Calculated properties

Formula; Symmetry; Case; Functional; Remark; Calculated band gap [eV]; measured
tetragonal Ni₃Pd₃GeSi₅; P4mm; -3.6% uniaxial strain along [110], other dimensions held; DFT-PBEsol; -; 0.00; -
cubic IrBa₂N₆; Fm3̄m; -; DFT-HSE06; -; 0.00; -
orthorhombic Hf₃PO; Cmcm; -; optB88-vdW; -; 0.00; -
orthorhombic CrSCl; Pmmn; -0.5% biaxial strain in the (001) plane; DFT-HSE06; doubtful; 1.72; -
trigonal Pb₃Cu₃Se₅Te; P3m1; on the lattice of Sn3Pb3Se5Te; DFT-r2SCAN; -; 0.00; -
orthorhombic ordered Cs₀.₅Rb₀.₅NaSe₀.₅S₀.₅; Pmm2; -; HSEsol; -; 2.91; -
orthorhombic MgSnPbTe₃; Imm2; +1% biaxial strain in the (100) plane; DFT-HSE06; -; 0.34; -
Nb3Cr5C4; P4mm; no spin; optPBE-vdW; -; 0.00; -
Ta8Co2AlGa; P422; -2% biaxial strain in the (001) plane; DFT-r2SCAN; -; 0.00; -
stannite Cu2CdGeSe4; I-42m; -; DFT-HSE06; -; 0.87; band gap = 1.29 eV (α, stannite type)
orthorhombic PbTlI₃; Pnma; -; r²SCAN0; -; 3.91; PbTlI3 (Cmcm): band gap = 2.3 eV (indirect)
Ti3VC2P2; P3m1; -; DFT-HSE06; -; 0.00; -
monoclinic Bi₂Cd₂O₇; C2/m; -; DFT-HSE06; -; 1.10; -
orthorhombic VGeO₄; Pmmn; -; HSEsol; -; 2.63; -
HgZn5Se4Te2; P31m; -; r²SCANh; -; 1.48; -
monoclinic Ni₂Pt₂Pd₃Fe₃; Pm; +5.4% shear strain between [100] and [010]; DFT-PBEsol; -; 0.00; -
perovskite-type Rh₃CeB; -; -; DFT-r2SCAN; -; 0.00; band gap = 0 eV (a metal, no gap)
rhombohedral LiCuPdLa; R3m; -; DFT-HSE06; -; 0.00; -
V3CuN; Pm-3m; -; WC; -; 0.00; -
cubic HfSrGe₂O₆; F4̄3m; -; PBE0; -; 4.45; -
HfZr3O8; R-3m; -; DSH; -; 5.98; -
W8SiC3; R-3m; -; DFT-PBEsol; -; 0.00; -
tetragonal CuPtCo₅; I4mm; -; TM; -; 0.00; -
cubic Al₄CoCdO₈; F4̄3m; -; DFT-r2SCAN; -; 2.26; -